Within PBE+D3, GaAl3N4 (Cm) is found to have a cell volume per atom of 10.8 Å3/atom.

Li₂C₃ (C2/m) was studied in SevenNet-l3i5 (machine-learned potential), where its cell volume per atom equals 9.1 Å3/atom.

Within DFT-PBEsol, GeSi2N4 (P21/m) (-3% biaxial strain in the (001) plane) is found to have a cell volume per atom of 10.8 Å3/atom.

Experiment gives unstrained SrTiO3 (I4/mcm) a volume of 11.84 Å³/atom (diffraction). tetragonal strontium titanate (uniaxial strain ∥ [001]: +1.5%) was studied in DFT-PBEsol, where its cell volume per atom equals 11.9 Å3/atom.

SrPbZrSnO₆ (I-4) was studied in DFT-PBE, where its cell volume per atom equals 14.1 Å3/atom.

Within DFT-PBEsol, Ga₄As₃Sb (R3m) (under biaxial strain of -0.8% in the (0001) plane) is found to have a cell volume per atom of 23.8 Å3/atom.

Within DFT-PBEsol, InGa₂ScN₄ (P-42m) is found to have a cell volume per atom of 13.0 Å3/atom.

Within PET-MAD-S 1.6 (machine-learned potential), Ge₂BiSb₃Te₈ (R3m) (under biaxial strain of +1% in the (0001) plane) is found to have a cell volume per atom of 30.5 Å3/atom.

Measurements on GaAs (F-43m) find a volume of 22.59 Å³/atom (diffraction). zinc-blende GaAs (F-43m) was studied in PBEsol+D3(BJ), where its cell volume per atom equals 22.5 Å3/atom.

As measured, unstrained Ge (Fd-3m) has a volume of 22.64 Å³/atom (298 K, diffraction). 4H-germanium (under biaxial strain of -1.5% in the (10-10) plane) was studied in Tersoff (force field), where its cell volume per atom equals 22.1 Å3/atom.

Cs2PbSnCl6 (P4/mmm) was studied in DFT-PBE, where its cell volume per atom equals 36.8 Å3/atom.

Within PET-OMat-S (machine-learned potential), Nb3AlC2N2 (Cm) is found to have a cell volume per atom of 11.0 Å3/atom.